Computed values

## Co3PtNi3 (#176)
CHGNet 0.3.0 (machine-learned potential) results
V/N: 11.6 Å^3/atom

## Sc6AsP2Sb3 (C2/m)
PBEsol results
V/N: 21.3 Å^3/atom

## Sc6As2PSb3 (#12)
rev-vdW-DF2 results
V/N: 22.5 Å^3/atom

## Li5AgCu (Imm2)
PET-OMat-S (machine-learned potential) results
V/N: 15.8 Å^3/atom

## LaVO3 (#62)
r2SCAN results
remark: not the ground state
V/N: 12.1 Å^3/atom
experiment: volume 12.11 Å³/atom (diffraction)

## Pb3Sn2SeTe4 (#44)
MACE-MPA-0 (machine-learned potential) results
V/N: 33.4 Å^3/atom

## Mg2CdHgSe4 (#82)
r2SCAN results
V/N: 27.6 Å^3/atom

## GaInSe3 (Cmc21)
r²SCAN+D3(BJ) results
V/N: 25.6 Å^3/atom

## Zn2CdS3 (Cmc21)
r2SCAN results
V/N: 21.3 Å^3/atom

## Au3Ag4 (#71)
PBEsol results
V/N: 16.8 Å^3/atom

## Mo6C2AsP (Amm2)
r2SCAN results
V/N: 13.2 Å^3/atom

## Cr2Rh3Zn (#123)
r2SCAN results
V/N: 13.5 Å^3/atom

## Sr2Y2Cu2SeSTe4 (#38)
PBEsol results
V/N: 25.9 Å^3/atom

## LaSeS (#8)
PBEsol results
V/N: 26.9 Å^3/atom

## KGaH (#12)
SevenNet-l3i5+D3(BJ) (machine-learned potential) results
V/N: 21.3 Å^3/atom

## BaAgVTe3 (#11)
PET-OMat-S (machine-learned potential) results
V/N: 29.6 Å^3/atom